- ZrTiN2 (R-3m), neutral O interstitial, 28-atom cell, from the pure elements: DFT-PBEsol energy of formation 0.6 eV
- As3In6P2Sb (Pm): HSE06+D4 (remark: doubtful: it includes the strain energy of another functional's geometry) formation energy referenced to the Pmm2 phases of In3PAs2 and In3PSb2 7.861 meV per atom
- L12 Ni3Si, Mn_{Ni}, 1 out of 24: MACE-MPA-0 (machine-learned potential) ΔE_sub 0.3 eV
- BrKO3 (11-20) surface (R3m), 14.8-Å-thick slab: DFT-PBEsol average nearest-neighbor distance 1.893 Å, geometric slab thickness excluding atomic radii 13.78 Å, shortest interatomic distance 1.666 Å
- BaF4Zn (110) surface (Cmc2_1), 4.0-Å-thick slab: DFT-r2SCAN (remark: doubtful: it includes the strain energy of another functional's geometry) surface energy γ 0.5 J m⁻²
- ordered Ba0.5Sr0.5TiO3 (R3m), V_{Ti} (q = 0) (site 1 of 2), calculated in a cell of 30 atoms: DFT-PBE (remark: doubtful: the moment doesn't fit the electron count, so bands are partly filled on this k-mesh) net μ_spin per cell 2.525 Bohr magnetons, max. atomic spin moment m_s 0.497 Bohr magnetons
- HfZrNbN3 (I4mm), (110) surface, 4.5 Å film: PW91 (remark: doubtful: it includes the strain energy of another functional's geometry) surface energy γ 1.3 J m⁻²
- LuO4Ta (Pc): DFT-PBE length of lattice vector a 5.165 Å, b-axis length 5.079 Å, c 5.581 Å, crystal density 9.559 g/cm³, average nearest-neighbor distance 1.958 Å, cell angle beta (conventional cell) 94.69 ° [expt.: LuO4Ta (phase not stated): density = 9.75 g/cm³]
- Cd2STe2Zn (Cm): PET-OMAD-S (machine-learned potential) E_form -0.5 eV/atom
- Al2CoRu (001) surface (P2_1), 9.3-Å-thick slab: DFT-PBE (remark: doubtful: it includes the strain energy of another functional's geometry) surface energy γ 2.2 J m⁻²
- ordered Hf0.25Zr0.25Ti0.5O2 (Pmm2), Zr_{i} (q = 0), 24 atoms per supercell, pure elements as reference: DFT-r2SCAN energy of formation 1.8 eV
- matlockite-type BrFSr (100) surface (P4/nmm), 6.3-Å-thick slab: DFT-PBE electron affinity 1.7 eV
- Hf2N3Ti (10-10) surface (P-3m1), 10.9-Å-thick slab: DFT-PBE surface energy γ 2.6 J m⁻²
- ordered In0.5Al0.25Ga0.25As0.75Sb0.25 (Pm), Hg_{Al}, 1 out of 4: PET-OMat-S+D3(BJ) (machine-learned potential) ΔE_sub 1.0 eV
- AlB4Ir4Zn (C2/m): DFT-r2SCAN E_form -0.4 eV/atom
- ordered WS1.5Te0.5 (P3m1), V_{W} (q = 0) (next to 3 S and 3 Te), calculated in a cell of 24 atoms: PBE+D3(BJ) (remark: doubtful: the moment doesn't fit the electron count, so bands are partly filled on this k-mesh) net μ_spin per cell 0.711 Bohr magnetons, max. atomic spin moment m_s 0.083 Bohr magnetons
- 3R-GaSe, ultrathin sheet, number of layers: 2: r2SCAN+D3(BJ) cleaving energy 0.3 J m⁻²
- alpha-PbO2-type GeO2, N_{O}, 1 out of 16: mBJ theoretical maximum bandgap in the neighbourhood of the Fermi energy 3.841 eV, theoretical occupied-unoccupied gap 3.841 eV [expt.: undoped GeO2 (rutile, P42/mnm): band gap = 4.68 eV (10 K, optical absorption)]
- epsilon-FeSi-type NiSi (001) surface, 11.2-Å-thick slab: DFT (LDA) mean density of states in a window of roughly ±0.2 eV centred on E_F 0.325 states/eV per atom
- Ga5InLaLi (P4/mmm): DFT-PBE (remark: doubtful: it includes the strain energy of another functional's geometry) formation energy referenced to the P4/mmm phases of LiLaIn6 and LiLaGa6 14.55 meV per atom
- C2SiTi (P6_3mc): MACE-MPA-0 (machine-learned potential) bulk modulus K 167 GPa
- ordered Hf0.5Ti0.5C (P4/mmm), F_{C} (next to 2 Hf and 4 Ti), 1 out of 16: DFT-PBEsol mean density of states in a window of roughly ±0.4 eV centred on E_F 0.231 states/eV per atom
- Pb4S3SnTe2 (Cm), V_{Pb} (q = 0) (site 2 of 4), calculated in a cell of 30 atoms: DFT (LDA) net μ_spin per cell 0.000 Bohr magnetons, max. atomic spin moment m_s 0.000 Bohr magnetons
- fcc Ir: SCAN mean density of states in a window of roughly ±0.4 eV centred on E_F 0.785 states/eV per atom
- ordered Ge0.5Si0.5O2 (001) surface (P2_1/c), 7.1-Å-thick slab: DFT-PBE surface energy γ 1.3 J m⁻²
- HfO4W (Cmmm), Sb_{W}, -1% equibiaxial strain parallel to (001), a {001} plane of the underlying tetragonal lattice, Sb doping level 25%: DFT-PBE (remark: doubtful) mean density of states in a window of roughly ±0.4 eV centred on E_F 0.438 states/eV per atom
- ordered Ge1.5Si1.5N4 (C2), V_{N} (q = 0) (site 3 of 4), calculated in a cell of 28 atoms: HSE06@PBE theoretical maximum bandgap in the neighbourhood of the Fermi energy 1.579 eV, theoretical occupied-unoccupied gap 0.897 eV, max. atomic spin moment m_s 0.191 Bohr magnetons
- GeSb2Se2Te2 (10-11) surface (R-3m), 7.1-Å-thick slab: MACE-MPA-0 (machine-learned potential) surface energy γ 0.1 J m⁻²
- Ga4Te3S (P3m1): PBE+D3(BJ) length of lattice vector a 3.975 Å, c 16.26 Å
- HfPt2S3Se2Te (Cm): optB88-vdW E_form -0.8 eV/atom
- AsHf3PS3 (P-6): DFT-PBEsol V/N 19 A^3/atom
- B1 HfN: DFT-PBE length of lattice vector a 4.548 Å, crystal density 13.59 g/cm³, average nearest-neighbor distance 2.274 Å, shortest interatomic distance 2.274 Å [expt.: a = 4.525 Å, density = 13.94 g/cm³ (cubic, theoretical density)]